DFT results

ordered Mg0.2Cd0.8Te (space group R3m)
functional: vdW-DF3-opt1
harmonic mean of the directional hole effective masses: 0.179 m₀

BiTaO4 (space group Cm)
functional: hybrid DFT (HSE06)
volume: 15.3 Å3/atom
experimental value: BiTaO4 (Pnna): volume 13.72 Å³/atom (diffraction)

Ta2O5 (space group Cmmm), started as P2/m
functional: DFT (r2SCAN)
ΔE relative to Cmmm: 0.00 meV atom⁻¹

Zn2Pt5Cu (space group I4/mmm)
functional: PET-OMAD-S (machine-learned potential)
bulk modulus B: 210 GPa

Sr2ScSbO6 (space group I4/m)
functional: r²SCAN+rVV10
remark: doubtful
harmonic mean of the directional hole effective masses: 1.805 m₀

Y2Co3RuP4 (space group C222)
functional: DFT (r2SCAN)
DOS near EF (about ±0.4 eV): 0.411 states/eV per atom
spin polarization near EF: 12.39 %
highest zone-center phonon frequency of the computed cell: 427.0 1/cm
maximum atom-resolved spin moment: 0.935 Bohr magnetons
ΔE_mix vs. I4/mmm YCo2P2 and I4/mmm YRu2P2: 33.18 meV atom⁻¹

Ba3Zn2Sb4 (space group C2/m)
functional: vdW-DF3-opt2
volume: 32.8 Å3/atom

ordered Hg0.5Zn0.5Se (space group R3m)
functional: DFT-PBEsol
remark: without LO-TO splitting
ω_max(Γ): 221 1/cm

ZrCuAl (space group P6_3/mmc)
functional: PBEsol+SOC
DOS near EF (about ±0.2 eV): 0.842 states/eV per atom

CaRu2GeAs (space group I4mm), +1% biaxial strain in the (100) plane
functional: DFT (LDA)
DOS near EF (about ±0.2 eV): 0.549 states/eV per atom

AuF2 (space group Cmce), +2% uniaxial strain along [001], other dimensions held
functional: rVV10
DOS near EF (about ±0.2 eV): 0.522 states/eV per atom
ΔE vs. the undeformed cell: 1.098 meV atom⁻¹
uniaxial stress (+ tensile, − compressive): 1.121 GPa

B2 RhAl (space group Pm-3m), -3% biaxial strain in the (110) plane, other dimensions held
functional: rev-vdW-DF2
remark: without LO-TO splitting
ω_max(Γ): 337 1/cm

CsYSe2 (space group R3m)
functional: DFT-PBEsol
E_form: -1.75 eV/atom

Ti4C3N (space group Pm-3m)
functional: SevenNet-l3i5 (machine-learned potential)
remark: without LO-TO splitting
ω_max(Γ): 598 1/cm

AlCoRhNi (space group Pmmm)
functional: rVV10
net spin moment: 0.55 μB/atom

SnPbGe2Te6 (space group P312)
functional: vdW-DF3-opt2
DOS near EF (about ±0.4 eV): 0.411 states/eV per atom

KPbSb (space group P63mc)
functional: DFT (LDA)
lowest optical-branch frequency at the BZ center (negative for an imaginary mode): 29.89 1/cm

AlPd3 (space group R-3m)
functional: DFT (LDA)
DOS near EF (about ±0.4 eV): 0.750 states/eV per atom

Ca3YSc2Pt6 (space group C2)
functional: DFT (r2SCAN)
density: 9.654 g cm⁻³
average nearest-neighbor distance ⟨dNN⟩: 2.815 angstrom
cell parameter a: 9.472 angstrom
unit-cell parameter b: 10.44 angstrom
cell parameter along the c axis: 5.727 angstrom
conventional-cell β: 116.8 °

Ti2PdSi2 (space group Immm)
functional: DFT (r2SCAN)
E_form: -0.77 eV/atom

Pb4SnTe5 (space group R-3m), -2% biaxial strain in the (0001) plane
functional: DFT (r2SCAN)
strain along the (0001) plane normal: 2.008 %

Ca3W2N6 (space group I4/mmm), -3.6% biaxial strain in the (001) plane, other dimensions held
functional: DFT (r2SCAN)
lowest optical-branch frequency at the BZ center (negative for an imaginary mode): 73.77 1/cm

LiRuF6 (space group P312), +3% biaxial strain in the (11-20) plane
functional: CHGNet 0.3.0 (machine-learned potential)
volume: 13.4 Å3/atom

ordered ZnGe0.5Si0.5N2 (space group I-42m), -2% uniaxial strain along [001]
functional: PBEsol on HSE06 bands+SOC
electron mobility (directional average, 300 K): 802.4 cm2/V·s
μn (∥ stress, 300 K): 626.9 cm2/V·s
average μe perpendicular to the stress direction at T = 300 K: 890.2 cm2/V·s
directionally averaged hole mobility at 300 K: 31.72 cm2/V·s
hole mobility parallel to the applied stress at 300 K: 11.68 cm2/V·s
average hole mobility perpendicular to the stress at 300 K: 41.74 cm2/V·s

Bi2Sb4O8S (space group P-1)
functional: SevenNet-0 (machine-learned potential)
remark: doubtful: the cell and its end members may not have kept one structure
ΔE_mix vs. R-3 Bi6O8S and R-3 Sb6O8S: -18.27 meV atom⁻¹

CsAlF4 (space group P4/mmm)
functional: r²SCAN+SOC
E_form: -3.65 eV/atom

ZnVAlO4 (space group Imma)
functional: hybrid DFT (HSE06)
E_form: -2.61 eV/atom

LaHfPd2 (space group P4/mmm)
functional: DFT (r2SCAN)
remark: doubtful
volume: 21.2 Å3/atom

ZrNiCdAl (space group P-6m2)
functional: hybrid DFT (HSE06)
computed energy gap: 0.00 eV

Hf4ZnO2S (space group P-6m2)
functional: DFT (LDA)
DOS near EF (about ±0.2 eV): 0.662 states/eV per atom

YCdNS (space group R-3m)
functional: r²SCAN+D3(BJ)
volume: 19.4 Å3/atom

ScIrSn (space group F-43m)
functional: MACE-MPA-0 (machine-learned potential)
bulk modulus B: 97 GPa